Relaxed structures from a DFT study of interstitial Cu in HfSiO4 (I41/amd)

They can include metastable forms and reference structures, such as a clean host or a free molecule. Learned potentials proposed many of the starting structures, and made any amorphous part.

A periodic cell (CuHf16O64Si16, charge +1), relaxed in HSE06 with forces of up to 0.15 eV/Å left:
97
Lattice="6.5812 -6.5812 5.9708 6.5812 6.5812 5.9708 -6.5812 -6.5812 5.9708" pbc="T T T"
Cu 1.557 0.066 2.331
O -1.216 -1.659 2.629
O 1.212 -1.806 2.687
Si -0.045 -1.689 3.742
Hf 3.341 1.694 3.76
O 3.333 -2.865 4.141
O 3.296 -0.432 4.119
O -0.053 -2.87 4.831
O 0 -0.429 4.76
Hf -0.008 -4.943 5.214
Si 3.287 -1.64 5.21
O -2.08 -4.908 5.609
O 2.065 -4.937 5.628
O 4.488 -4.945 5.627
O 2.071 1.641 5.609
O 4.49 1.654 5.636
O -4.522 -4.947 5.666
O 2.064 -1.65 6.273
O 4.492 -1.622 6.293
Si -3.269 -4.913 6.692
Si 3.275 -4.935 6.707
Hf -0.01 -1.647 6.717
Hf 6.57 -1.614 6.7
Si 3.267 1.644 6.71
Hf 6.532 4.887 6.672
O -0.024 -6.149 7.126
O -0.008 -3.723 7.134
O 6.507 -3.672 7.086
O 6.573 0.441 7.121
O 6.556 2.851 7.109
O 6.469 -6.102 7.153
O -3.174 -6.167 7.748
O 3.278 -6.146 7.787
O -3.289 -3.736 7.802
O 3.271 -3.72 7.779
O 3.269 0.434 7.786
O 3.269 2.859 7.78
Hf -3.189 -8.34 8.194
Hf 3.278 -8.223 8.207
Si -0.011 -4.936 8.201
Si 6.448 -4.816 8.196
Hf 3.279 -1.647 8.202
Si 6.569 1.648 8.201
O -1.182 -8.24 8.606
O 1.222 -8.213 8.612
O -1.225 -1.638 8.622
O 1.2 -1.635 8.614
O 5.353 -1.642 8.621
O 7.78 -1.645 8.615
O -1.215 -4.923 9.292
O 1.194 -4.942 9.282
O 5.305 -4.873 9.306
O 7.729 -4.807 9.254
O 5.355 1.645 9.269
O 7.782 1.661 9.275
Si 0.022 -8.223 9.692
Hf 3.248 -4.935 9.702
Si -0.009 -1.634 9.692
Si 6.569 -1.642 9.692
Hf 3.281 1.644 9.689
Hf 9.858 1.628 9.703
O 3.282 -9.442 10.108
O 3.287 -7.016 10.111
O 3.251 -2.859 10.111
O 9.868 -2.848 10.114
O 3.284 -0.43 10.125
O 9.856 -0.433 10.109
O 0.004 -9.434 10.757
O -0.008 -7.008 10.763
O -0.016 -2.855 10.767
O 6.577 -2.852 10.776
O -0.006 -0.436 10.789
O 6.571 -0.432 10.772
Hf -0.02 -11.5 11.167
Si 3.282 -8.23 11.186
Hf -0.003 -4.941 11.188
Hf 6.549 -4.922 11.211
Si 3.272 -1.651 11.19
Si 9.855 -1.635 11.187
O 4.487 -4.955 11.612
O 2.061 -4.943 11.61
O 2.067 -8.235 12.26
O 4.494 -8.226 12.265
O 2.069 -1.65 12.287
O 4.501 -1.697 12.256
O 8.651 -1.641 12.263
O 11.068 -1.647 12.259
Si 3.277 -4.972 12.679
Hf 6.59 -1.643 12.667
O 6.574 -6.146 13.085
O 6.578 -3.726 13.095
O 3.266 -6.171 13.761
O 3.296 -3.765 13.762
Hf 3.275 -8.226 14.163
Si 6.574 -4.941 14.17
O 5.361 -4.945 15.248
O 7.78 -4.94 15.255

A periodic cell (CuHf16O64Si16, net moment 1 μB), relaxed in HSE06 with forces of up to 0.12 eV/Å left:
97
Lattice="6.5812 -6.5812 5.9708 6.5812 6.5812 5.9708 -6.5812 -6.5812 5.9708" pbc="T T T"
Cu 1.623 0.047 1.586
O 1.204 -1.92 2.745
O -1.219 -1.647 2.675
Si -0.017 -1.692 3.764
Hf 3.321 1.678 3.759
O 3.259 -0.417 4.133
O 3.338 -2.857 4.179
O 0.017 -0.428 4.788
O -0.071 -2.861 4.882
Hf 0.013 -4.929 5.236
Si 3.285 -1.619 5.226
O -2.054 -4.856 5.607
O 4.489 -4.91 5.626
O 4.494 1.642 5.65
O 2.075 1.657 5.639
O -4.488 -4.902 5.69
O 2.075 -4.927 5.652
O 2.071 -1.637 6.303
O 4.499 -1.595 6.304
Si 3.291 -4.923 6.721
Si -3.216 -4.829 6.712
Hf -0.005 -1.636 6.737
Hf 6.583 -1.603 6.716
Si 3.28 1.654 6.728
Hf 6.552 4.862 6.729
O -0.004 -6.128 7.143
O 6.556 -3.643 7.136
O 6.596 0.431 7.146
O 6.56 2.819 7.119
O 6.353 -6.032 7.151
O -0.003 -3.706 7.168
O 3.293 -6.128 7.806
O -3.07 -6.047 7.794
O -3.271 -3.655 7.812
O 3.294 -3.706 7.783
O 3.276 0.446 7.809
O 3.284 2.868 7.8
Hf -3.254 -8.307 8.219
Hf 3.295 -8.212 8.222
Si -0.001 -4.924 8.228
Si 6.492 -4.812 8.236
Hf 3.297 -1.636 8.211
Si 6.586 1.638 8.224
O -1.182 -8.199 8.626
O 1.232 -8.205 8.637
O -1.207 -1.598 8.647
O 1.22 -1.632 8.643
O 5.371 -1.616 8.634
O 7.798 -1.625 8.644
O -1.2 -4.909 9.322
O 1.214 -4.929 9.297
O 7.771 -4.89 9.257
O 5.338 -4.847 9.345
O 5.366 1.644 9.284
O 7.791 1.646 9.308
Si 0.018 -8.206 9.706
Hf 3.273 -4.929 9.716
Si 0.009 -1.618 9.723
Si 6.581 -1.631 9.714
Hf 3.297 1.653 9.706
Hf 9.869 1.656 9.712
O 3.285 -9.43 10.131
O 3.303 -7.002 10.127
O 3.35 -2.86 10.072
O 9.872 -2.841 10.142
O 9.866 -0.415 10.136
O 3.279 -0.428 10.157
O 0.003 -9.421 10.776
O 0.007 -6.994 10.783
O -0.033 -2.856 10.769
O 6.592 -2.848 10.789
O 0.034 -0.417 10.818
O 6.572 -0.421 10.794
Hf -0.027 -11.484 11.189
Si 3.293 -8.213 11.206
Hf 0.003 -4.925 11.207
Hf 6.572 -4.929 11.217
Si 3.309 -1.687 11.187
Si 9.858 -1.626 11.213
O 2.08 -4.936 11.614
O 4.505 -4.94 11.638
O 2.094 -1.887 12.219
O 2.075 -8.208 12.274
O 4.502 -8.198 12.288
O 4.517 -1.654 12.27
O 8.644 -1.625 12.283
O 11.058 -1.619 12.293
Si 3.285 -4.948 12.697
Hf 6.581 -1.631 12.7
O 6.595 -6.136 13.109
O 6.589 -3.714 13.118
O 3.274 -6.155 13.774
O 3.308 -3.766 13.799
Hf 3.29 -8.19 14.2
Si 6.591 -4.928 14.192
O 5.377 -4.942 15.269
O 7.797 -4.924 15.278

A periodic cell (CuHf16O64Si16, charge -1), relaxed in HSE06 with forces of up to 0.14 eV/Å left:
97
Lattice="6.5812 -6.5812 5.9708 6.5812 6.5812 5.9708 -6.5812 -6.5812 5.9708" pbc="T T T"
Cu 1.421 -0.204 2.571
O -1.224 -1.619 2.669
Si 0.169 -1.743 3.604
Hf 3.326 1.666 3.741
O 3.39 -0.423 4.133
O 3.294 -2.854 4.155
O -0.057 -0.459 4.824
O 0.064 -2.829 4.872
Hf 0.022 -4.919 5.203
Si 3.326 -1.62 5.222
O -4.502 -4.899 5.644
O -2.069 -4.93 5.638
O 4.502 -4.909 5.637
O 2.051 1.637 5.631
O 4.436 1.551 5.566
O 2.089 -4.94 5.67
O 2.117 -1.596 6.297
O 4.532 -1.614 6.307
Si -3.284 -4.922 6.703
Si 3.305 -4.917 6.73
Hf 0.005 -1.624 6.66
Si 3.279 1.647 6.7
Hf 6.552 4.832 6.75
Hf 6.603 -1.487 6.755
O 6.122 2.813 6.863
O -0.006 -6.14 7.136
O 6.509 -6.023 7.111
O 0.015 -3.705 7.137
O 6.548 -3.588 7.128
O 6.701 0.584 7.177
O -3.312 -6.159 7.772
O 3.304 -6.122 7.812
O -3.275 -3.73 7.801
O 3.3 -3.694 7.791
O 3.322 0.46 7.808
O 3.284 2.878 7.755
Hf -3.244 -8.361 8.206
Hf 3.331 -8.207 8.217
Si 0.01 -4.919 8.196
Si 6.491 -4.789 8.182
Hf 3.298 -1.619 8.21
Si 6.689 1.978 8.222
O 7.415 3.618 8.477
O -1.193 -8.212 8.619
O 1.228 -8.191 8.62
O -1.202 -1.614 8.62
O 1.236 -1.584 8.602
O 5.378 -1.569 8.637
O 7.813 -1.623 8.655
O 7.759 -4.859 9.245
O -1.215 -4.923 9.263
O 1.221 -4.932 9.268
O 5.331 -4.853 9.294
O 5.424 1.797 9.295
O 7.825 1.44 9.356
Si 0.022 -8.208 9.702
Hf 3.267 -4.917 9.713
Si 0.025 -1.596 9.684
Si 6.587 -1.622 9.719
Hf 9.853 1.611 9.724
Hf 3.345 1.672 9.686
O 3.283 -9.424 10.108
O 3.275 -6.992 10.138
O 9.892 -2.861 10.137
O 3.29 -2.835 10.107
O 9.902 -0.441 10.115
O 3.286 -0.408 10.154
O 0.044 -2.842 10.706
O 0.014 -9.418 10.761
O 0.007 -6.994 10.785
O 6.583 -2.862 10.769
O 0.032 -0.404 10.783
O 6.544 -0.441 10.823
Hf 0.005 -11.481 11.179
Si 3.292 -8.219 11.195
Hf 6.553 -4.977 11.203
Hf -0.037 -4.92 11.187
Si 3.279 -1.643 11.206
Si 9.876 -1.636 11.2
O 4.491 -4.951 11.605
O 2.069 -4.878 11.623
O 4.492 -8.254 12.28
O 2.078 -8.221 12.274
O 2.078 -1.717 12.303
O 4.496 -1.679 12.281
O 8.658 -1.629 12.262
O 11.077 -1.585 12.273
Si 3.289 -4.98 12.682
Hf 6.592 -1.638 12.681
O 6.579 -6.127 13.104
O 6.573 -3.711 13.105
O 3.303 -6.193 13.744
O 3.358 -3.799 13.787
Hf 3.311 -8.23 14.178
Si 6.594 -4.92 14.186
O 7.823 -4.91 15.243
O 5.384 -4.937 15.266

A periodic cell (CuHf16O64Si16, charge -2, net moment 1 μB), relaxed in HSE06 with forces of up to 0.13 eV/Å left:
97
Lattice="6.5812 -6.5812 5.9708 6.5812 6.5812 5.9708 -6.5812 -6.5812 5.9708" pbc="T T T"
O -1.249 -1.637 2.695
Cu 1.481 -0.178 2.764
Si 0.175 -1.731 3.602
Hf 3.301 1.602 3.728
O 3.293 -2.879 4.167
O 3.68 -0.482 4.166
O -0.105 -0.45 4.835
O 0.072 -2.821 4.874
Hf 0.017 -4.91 5.199
Si 3.378 -1.641 5.227
O -4.506 -4.904 5.638
O -2.072 -4.92 5.622
O 4.483 -4.9 5.625
O 2.034 1.597 5.633
O 4.429 1.567 5.574
O 2.077 -4.949 5.669
O 2.135 -1.566 6.271
O 4.543 -1.678 6.359
Si -3.283 -4.927 6.695
Si 3.294 -4.919 6.726
Hf 0.011 -1.62 6.654
Si 3.268 1.642 6.695
Hf 6.608 -1.483 6.76
Hf 6.559 4.882 6.802
O 6.127 2.83 6.857
O -0.008 -6.139 7.124
O 6.453 -6.003 7.07
O 0.016 -3.705 7.135
O 6.531 -3.583 7.118
O 6.686 0.589 7.181
O -3.276 -6.17 7.744
O 3.301 -6.124 7.807
O -3.279 -3.734 7.787
O 3.276 -3.697 7.79
O 3.326 0.458 7.809
O 3.264 2.873 7.751
Hf -3.224 -8.341 8.238
Hf 3.332 -8.206 8.21
Si 0.006 -4.924 8.193
Si 6.463 -4.797 8.163
Hf 3.299 -1.622 8.211
Si 6.68 1.996 8.212
O 7.407 3.633 8.481
O -1.158 -8.239 8.591
O 1.242 -8.183 8.623
O -1.2 -1.617 8.617
O 1.236 -1.575 8.583
O 5.373 -1.565 8.655
O 7.808 -1.616 8.65
O 7.714 -4.813 9.225
O -1.204 -4.935 9.261
O 1.227 -4.947 9.255
O 5.304 -4.855 9.283
O 7.817 1.451 9.348
O 5.418 1.809 9.29
Si 0.032 -8.2 9.701
Hf 3.253 -4.917 9.718
Si 0.031 -1.601 9.68
Si 6.589 -1.619 9.721
Hf 9.845 1.607 9.716
Hf 3.339 1.674 9.682
O 3.272 -9.427 10.111
O 3.273 -6.991 10.146
O 9.867 -2.861 10.126
O 3.273 -2.829 10.113
O 9.901 -0.442 10.115
O 3.279 -0.406 10.153
O 0.077 -2.858 10.673
O 0.014 -9.415 10.754
O 0.027 -6.994 10.794
O 6.579 -2.856 10.77
O 0.033 -0.399 10.764
O 6.553 -0.432 10.817
Hf -0.007 -11.479 11.177
Si 3.293 -8.222 11.197
Hf 6.543 -4.975 11.193
Hf -0.059 -4.903 11.179
Si 3.269 -1.636 11.218
Si 9.874 -1.648 11.195
O 2.06 -4.883 11.624
O 4.483 -4.939 11.609
O 4.493 -8.264 12.281
O 2.08 -8.228 12.276
O 2.079 -1.687 12.323
O 4.505 -1.676 12.266
O 8.651 -1.632 12.255
O 11.067 -1.582 12.276
Si 3.279 -4.977 12.686
Hf 6.592 -1.637 12.677
O 6.565 -6.129 13.106
O 6.58 -3.715 13.094
O 3.3 -6.198 13.741
O 3.342 -3.798 13.79
Hf 3.314 -8.252 14.187
Si 6.59 -4.919 14.18
O 7.82 -4.909 15.234
O 5.379 -4.931 15.259

A periodic cell (CuHf16O64Si16, charge -3), relaxed in HSE06 with forces of up to 0.12 eV/Å left:
97
Lattice="6.5812 -6.5812 5.9708 6.5812 6.5812 5.9708 -6.5812 -6.5812 5.9708" pbc="T T T"
O -1.126 -1.764 2.547
O 1.305 -1.663 2.606
Si 0.13 -2.597 3.283
Hf 3.273 1.665 3.742
O 3.32 -2.847 4.164
O 3.308 -0.415 4.175
O 0.051 -2.868 4.89
O 0.011 -0.337 4.964
Si 3.307 -1.634 5.243
Hf 0.019 -4.979 5.264
O -4.485 -4.938 5.648
O 4.478 1.656 5.615
O -2.058 -4.953 5.695
O 2.105 -4.934 5.67
O 4.528 -4.921 5.692
O 2.078 1.693 5.678
O 4.506 -1.667 6.335
O 2.098 -1.649 6.312
Hf -0.043 -1.575 6.625
Hf 6.604 5.004 6.615
Si -3.29 -4.927 6.736
Hf 6.604 -1.483 6.744
Si 3.308 1.642 6.728
Si 3.304 -4.94 6.752
O 6.587 2.896 6.901
O 6.609 -6.089 7.115
O -0.007 -3.706 7.131
O 0.06 -6.137 7.167
O 6.602 -3.654 7.154
O 6.589 0.584 7.201
O 3.237 -6.16 7.823
O -3.297 -6.143 7.808
O -3.332 -3.724 7.81
O 3.281 -3.736 7.827
O 3.282 0.426 7.787
O 3.383 2.842 7.801
Hf 3.223 -8.257 8.244
Hf -3.201 -8.2 8.249
Si -0.024 -4.893 8.213
Si 6.598 -4.889 8.208
Hf 3.293 -1.647 8.211
Si 6.633 1.922 8.309
O 1.174 -8.64 8.377
O -1.208 -1.593 8.592
O 1.243 -1.599 8.611
O 5.379 -1.602 8.637
O -1.073 -8.094 8.691
O 7.813 -1.587 8.656
O -1.256 -4.899 9.257
O 1.169 -4.853 9.305
O 5.353 -4.931 9.253
O 7.795 -4.907 9.297
O 7.876 1.402 9.339
O 5.358 1.501 9.344
Si 0.011 -1.563 9.647
Si 0.328 -8.083 9.726
Hf 3.219 -4.99 9.738
Si 6.591 -1.618 9.713
Hf 9.872 1.635 9.724
Hf 3.342 1.67 9.727
Cu 4.901 -6.995 9.948
O 2.015 -7.335 9.971
O 3.312 -9.443 10.139
O 3.314 -2.866 10.116
O 9.892 -2.847 10.105
O 3.318 -0.432 10.121
O 9.953 -0.414 10.101
O -0.012 -2.779 10.7
O 0.016 -0.341 10.728
O 0.169 -9.329 10.814
O 6.58 -2.852 10.755
O 6.56 -0.447 10.832
O -0.189 -6.947 10.864
Si 3.218 -8.029 11.062
Hf 0.032 -11.385 11.207
Hf -0.024 -4.909 11.211
Si 3.312 -1.649 11.187
Si 9.901 -1.625 11.168
Hf 6.588 -4.96 11.251
O 2.101 -4.971 11.612
O 4.503 -4.806 11.623
O 2.089 -1.615 12.224
O 8.666 -1.608 12.199
O 11.101 -1.596 12.24
O 4.441 -8.287 12.291
O 2.102 -8.107 12.331
O 4.501 -1.65 12.301
Si 3.31 -4.899 12.7
Hf 6.581 -1.684 12.69
O 6.477 -3.753 13.063
O 6.587 -6.13 13.221
O 3.394 -6.105 13.769
O 3.253 -3.694 13.784
Hf 3.311 -8.205 14.115
Si 6.586 -4.877 14.222
O 7.823 -4.859 15.262
O 5.392 -4.814 15.316

A periodic cell (CuHf16O64Si16, charge -4, net moment 1 μB), relaxed in HSE06 with forces of up to 0.12 eV/Å left:
97
Lattice="6.5812 -6.5812 5.9708 6.5812 6.5812 5.9708 -6.5812 -6.5812 5.9708" pbc="T T T"
O -1.091 -1.84 2.512
O 1.32 -1.656 2.606
Si 0.175 -2.627 3.275
Hf 3.265 1.666 3.741
O 3.32 -2.84 4.176
O 3.311 -0.409 4.156
O 0.064 -2.872 4.884
O 0.05 -0.336 4.975
Si 3.312 -1.615 5.244
Hf 0.024 -4.982 5.266
O -4.491 -4.922 5.65
O 2.1 -4.941 5.644
O 4.462 1.649 5.613
O -2.058 -4.931 5.696
O 4.523 -4.942 5.672
O 2.066 1.694 5.68
O 2.095 -1.598 6.298
O 4.524 -1.612 6.315
Hf -0.025 -1.574 6.635
Hf 6.605 4.995 6.613
Si -3.293 -4.92 6.733
Si 3.296 -4.909 6.746
Hf 6.607 -1.483 6.741
Si 3.296 1.642 6.736
O 6.522 2.892 6.908
O 6.597 -6.093 7.121
O 0.014 -3.71 7.137
O 0.052 -6.138 7.168
O 6.585 -3.66 7.152
O 6.579 0.574 7.202
O 3.288 -3.63 7.679
O -3.297 -6.143 7.795
O 3.203 -6.144 7.783
O -3.337 -3.722 7.812
O 3.278 0.435 7.805
O 3.372 2.848 7.805
Hf -3.196 -8.204 8.238
Si -0.008 -4.896 8.225
Si 6.572 -4.891 8.217
Hf 3.297 -1.675 8.225
Hf 3.233 -8.23 8.254
Si 6.643 1.902 8.305
O 1.169 -8.632 8.377
O -1.21 -1.598 8.605
O 1.233 -1.585 8.604
O 5.39 -1.594 8.629
O -1.08 -8.093 8.688
O 7.818 -1.597 8.66
O -1.26 -4.889 9.251
O 1.168 -4.875 9.328
O 5.344 -4.935 9.274
O 7.79 -4.902 9.288
O 7.874 1.355 9.335
O 5.361 1.526 9.347
Si 0.013 -1.558 9.65
Si 0.319 -8.077 9.715
Si 6.591 -1.619 9.711
Hf 9.87 1.632 9.734
Hf 3.341 1.698 9.73
O 2.024 -7.293 9.932
Cu 5.019 -7.083 9.891
Hf 3.203 -5.312 9.885
O 3.304 -2.88 10.089
O 9.893 -2.851 10.11
O 3.319 -0.419 10.142
O 9.956 -0.421 10.095
O 3.318 -9.39 10.151
O -0.012 -2.773 10.704
O 0.021 -0.335 10.728
O 0.173 -9.321 10.807
O 6.582 -2.851 10.754
O 6.542 -0.448 10.83
O -0.175 -6.941 10.853
Si 3.257 -7.934 11.082
Hf 0.021 -11.384 11.21
Hf 6.564 -4.96 11.246
Hf -0.035 -4.899 11.209
Si 3.308 -1.68 11.165
Si 9.896 -1.624 11.168
O 2.035 -4.904 11.7
O 4.505 -4.796 11.664
O 2.091 -1.633 12.225
O 8.649 -1.606 12.178
O 11.098 -1.587 12.234
O 4.463 -8.287 12.308
O 2.102 -8.1 12.327
O 4.497 -1.668 12.297
Si 3.295 -4.906 12.718
Hf 6.579 -1.685 12.683
O 6.486 -3.75 13.064
O 6.575 -6.128 13.229
O 3.395 -6.11 13.788
O 3.257 -3.704 13.814
Hf 3.315 -8.205 14.114
Si 6.586 -4.873 14.223
O 7.821 -4.851 15.267
O 5.393 -4.806 15.316

A periodic cell (CuHf16O64Si16, charge -5), relaxed in HSE06 with forces of up to 0.16 eV/Å left:
97
Lattice="6.5812 -6.5812 5.9708 6.5812 6.5812 5.9708 -6.5812 -6.5812 5.9708" pbc="T T T"
O -1.07 -1.882 2.497
O 1.328 -1.661 2.604
Si 0.196 -2.644 3.27
Hf 3.268 1.65 3.746
O 3.31 -0.421 4.142
O 3.316 -2.849 4.173
O 0.071 -2.878 4.881
O 0.064 -0.338 4.969
Si 3.311 -1.618 5.239
Hf 0.03 -4.989 5.27
O 2.102 -4.951 5.644
O 4.453 1.636 5.612
O 4.522 -4.954 5.673
O -4.492 -4.909 5.657
O -2.056 -4.917 5.699
O 2.061 1.692 5.68
O 2.094 -1.583 6.287
O 4.527 -1.598 6.301
Hf -0.026 -1.575 6.634
Hf 6.595 4.982 6.612
Si -3.29 -4.929 6.735
Hf 6.611 -1.49 6.74
Si 3.289 1.647 6.739
Si 3.295 -4.905 6.754
O 6.463 2.882 6.906
O 6.595 -6.095 7.125
O 0.02 -3.713 7.138
O 6.586 -3.663 7.143
O 0.051 -6.141 7.172
O 6.599 0.57 7.201
O 3.291 -3.59 7.624
O -3.292 -6.159 7.786
O 3.198 -6.133 7.791
O -3.327 -3.741 7.823
O 3.277 0.442 7.805
O 3.369 2.855 7.806
Hf -3.192 -8.243 8.22
Si 0.003 -4.898 8.229
Si 6.572 -4.888 8.216
Hf 3.298 -1.668 8.226
Hf 3.235 -8.213 8.303
Si 6.648 1.894 8.3
O 1.156 -8.659 8.372
O -1.21 -1.609 8.616
O 1.229 -1.576 8.598
O 5.395 -1.585 8.623
O -1.084 -8.104 8.683
O 7.818 -1.605 8.675
O -1.258 -4.892 9.248
O 1.17 -4.874 9.331
O 5.355 -4.896 9.271
O 7.797 -4.904 9.278
O 7.863 1.328 9.346
O 5.363 1.544 9.346
Si 0.016 -1.556 9.65
Si 0.322 -8.081 9.709
Si 6.587 -1.617 9.713
Hf 9.869 1.617 9.723
Hf 3.34 1.754 9.737
Cu 5.075 -7.099 9.843
O 1.997 -7.299 9.896
Hf 3.21 -5.405 9.959
O 9.895 -2.862 10.122
O 3.307 -2.836 10.066
O 9.956 -0.434 10.098
O 3.325 -9.348 10.172
O 3.319 -0.382 10.158
O -0.011 -2.767 10.705
O 0.028 -0.334 10.726
O 0.162 -9.324 10.802
O -0.173 -6.944 10.85
O 6.587 -2.845 10.756
O 6.522 -0.45 10.832
Si 3.267 -7.783 11.141
Hf 0.016 -11.386 11.208
Hf 6.546 -4.954 11.233
Hf -0.033 -4.892 11.202
Si 3.306 -1.66 11.157
Si 9.894 -1.629 11.178
O 1.989 -4.785 11.713
O 4.521 -4.741 11.665
O 2.093 -1.635 12.226
O 8.638 -1.601 12.169
O 11.104 -1.577 12.228
O 4.475 -8.271 12.331
O 2.088 -8.145 12.348
O 4.495 -1.674 12.294
Si 3.281 -4.991 12.673
Hf 6.586 -1.693 12.685
O 6.492 -3.759 13.057
O 6.558 -6.133 13.231
O 3.382 -6.137 13.811
O 3.264 -3.758 13.805
Hf 3.314 -8.226 14.128
Si 6.586 -4.875 14.219
O 7.819 -4.85 15.266
O 5.397 -4.81 15.315

A periodic cell (CuHf16O64Si16, charge +3), relaxed in DD-RSH-CAM:
97
Lattice="6.5812 -6.5812 5.9708 6.5812 6.5812 5.9708 -6.5812 -6.5812 5.9708" pbc="T T T"
O -1.194 -1.682 2.656
O 1.234 -1.598 2.668
Si 0.009 -1.628 3.746
Hf 3.402 1.694 3.786
O 3.318 -0.44 4.124
O 3.332 -2.857 4.191
O 0.03 -2.834 4.814
O 0.004 -0.4 4.801
Hf 0.038 -4.927 5.219
Si 3.298 -1.617 5.248
O -2.045 -4.848 5.573
O 2.069 1.65 5.568
O 4.489 1.672 5.648
O 4.5 -4.961 5.666
O 2.099 -4.927 5.672
O -4.517 -4.932 5.812
O 2.087 -1.624 6.309
O 4.5 -1.607 6.319
Si -3.161 -4.772 6.674
Hf 0.004 -1.654 6.734
Hf 6.575 -1.624 6.735
Si 3.249 1.662 6.695
Hf 6.426 4.784 6.682
Si 3.298 -4.918 6.753
O -0.017 -6.135 7.134
O 0.008 -3.727 7.145
O 6.439 -3.728 7.095
O 6.591 0.428 7.14
O 6.613 2.818 7.136
O 6.512 -6.187 7.19
Cu -4.905 -6.351 7.483
O -3.184 -6.13 7.714
O 3.334 -6.118 7.832
O -3.141 -3.701 7.838
O 3.313 -3.715 7.838
O 3.256 0.467 7.779
O 3.255 2.866 7.774
Hf 3.27 -8.201 8.242
Si 0.023 -4.934 8.209
Si 6.436 -4.848 8.199
Hf 3.279 -1.62 8.222
Si 6.596 1.616 8.222
Hf -3.158 -8.377 8.312
O 1.22 -8.199 8.632
O 7.772 -1.687 8.631
O -1.213 -1.637 8.643
O 1.199 -1.623 8.644
O -1.166 -8.236 8.651
O 5.357 -1.662 8.658
O 7.93 -5.129 8.823
O -1.181 -4.962 9.298
O 1.212 -4.937 9.299
O 7.79 1.631 9.306
O 5.38 1.651 9.262
O 5.419 -4.877 9.389
Hf 3.322 1.679 9.635
Si 0.044 -8.216 9.722
Hf 3.255 -4.905 9.743
Si 6.573 -1.668 9.718
Si -0.009 -1.625 9.713
Hf 9.854 1.61 9.752
O 3.269 -9.421 10.129
O 3.294 -6.999 10.137
O 9.839 -2.854 10.141
O 3.313 -0.372 10.138
O 9.85 -0.443 10.135
O 3.189 -2.799 10.209
O 0.024 -9.423 10.782
O 0.015 -7.018 10.793
O -0.011 -2.854 10.789
O 6.618 -2.893 10.783
O 6.565 -0.46 10.795
O -0.036 -0.437 10.811
Hf -0.05 -11.47 11.133
Si 3.293 -8.21 11.208
Hf 0.017 -4.972 11.2
Si 3.279 -1.552 11.224
Si 9.82 -1.643 11.204
Hf 6.507 -4.943 11.341
O 2.068 -4.943 11.632
O 4.466 -4.922 11.661
O 2.093 -8.239 12.293
O 4.504 -8.21 12.274
O 4.457 -1.68 12.319
O 11.029 -1.659 12.277
O 8.642 -1.62 12.292
O 2.035 -1.329 12.342
Si 3.256 -4.955 12.717
Hf 6.595 -1.627 12.687
O 6.572 -6.129 13.142
O 6.576 -3.726 13.142
O 3.278 -6.138 13.798
O 3.239 -3.744 13.788
Hf 3.292 -8.196 14.189
Si 6.584 -4.927 14.219
O 5.363 -4.909 15.274
O 7.779 -4.926 15.304

A periodic cell (CuHf16O64Si16, charge +2, net moment 1 μB), relaxed in DD-RSH-CAM with forces of up to 0.12 eV/Å left:
97
Lattice="6.5812 -6.5812 5.9708 6.5812 6.5812 5.9708 -6.5812 -6.5812 5.9708" pbc="T T T"
Cu 1.648 0.209 1.552
O -1.197 -1.687 2.655
O 1.224 -1.567 2.656
Si 0.002 -1.625 3.741
Hf 3.355 1.687 3.778
O 3.309 -0.439 4.129
O 3.32 -2.851 4.171
O 0.038 -2.833 4.804
O -0.016 -0.408 4.801
Hf 0.035 -4.924 5.218
Si 3.295 -1.622 5.239
O -2.044 -4.851 5.587
O 4.488 -4.936 5.649
O 2.082 1.65 5.606
O 2.091 -4.931 5.658
O 4.492 1.663 5.652
O -4.503 -4.984 5.806
O 2.086 -1.626 6.303
O 4.498 -1.614 6.31
Si 3.289 -4.924 6.74
Si -3.158 -4.828 6.705
Hf 0.003 -1.641 6.731
Hf 6.578 -1.621 6.731
Si 3.269 1.656 6.714
Hf 6.452 4.817 6.68
O -0.017 -6.132 7.139
O 0.003 -3.721 7.142
O 6.482 -3.702 7.116
O 6.587 0.439 7.134
O 6.598 2.832 7.135
O 6.419 -6.126 7.185
O -3.118 -6.116 7.762
O 3.312 -6.127 7.815
O -3.194 -3.7 7.827
O 3.294 -3.718 7.814
O 3.271 0.457 7.794
O 3.269 2.859 7.791
Hf 3.276 -8.21 8.235
Si 0.007 -4.927 8.212
Si 6.439 -4.831 8.231
Hf 3.286 -1.634 8.221
Si 6.59 1.628 8.217
Hf -3.161 -8.35 8.276
O -1.163 -8.244 8.645
O 1.224 -8.206 8.634
O 7.779 -1.652 8.631
O -1.209 -1.625 8.642
O 1.203 -1.624 8.644
O 5.366 -1.647 8.649
O 7.818 -5.024 9.078
O -1.19 -4.933 9.305
O 1.203 -4.935 9.296
O 5.38 1.648 9.269
O 7.791 1.644 9.294
O 5.348 -4.849 9.369
Si 0.043 -8.221 9.72
Hf 3.256 -4.916 9.734
Si -0.005 -1.624 9.711
Si 6.579 -1.648 9.713
Hf 9.863 1.623 9.735
Hf 3.313 1.657 9.667
O 3.266 -9.433 10.135
O 3.297 -7.014 10.132
O 9.845 -2.846 10.136
O 3.313 -0.403 10.144
O 9.858 -0.437 10.135
O 3.229 -2.825 10.164
O 0.026 -9.426 10.784
O 0.012 -7.017 10.786
O 6.615 -2.865 10.78
O -0.017 -2.849 10.784
O -0.022 -0.439 10.816
O 6.573 -0.443 10.791
Hf -0.049 -11.48 11.167
Si 3.292 -8.219 11.207
Hf 0.008 -4.958 11.193
Si 3.283 -1.606 11.216
Si 9.83 -1.64 11.201
Hf 6.547 -4.933 11.267
O 2.077 -4.938 11.63
O 4.487 -4.933 11.654
O 2.091 -8.228 12.288
O 4.503 -8.219 12.275
O 4.485 -1.691 12.298
O 11.037 -1.663 12.274
O 8.649 -1.624 12.286
O 2.064 -1.498 12.313
Si 3.277 -4.954 12.707
Hf 6.597 -1.632 12.684
O 6.59 -6.127 13.125
O 6.594 -3.725 13.128
O 3.283 -6.14 13.79
O 3.269 -3.747 13.785
Hf 3.292 -8.202 14.189
Si 6.594 -4.928 14.205
O 5.375 -4.919 15.27
O 7.784 -4.931 15.304
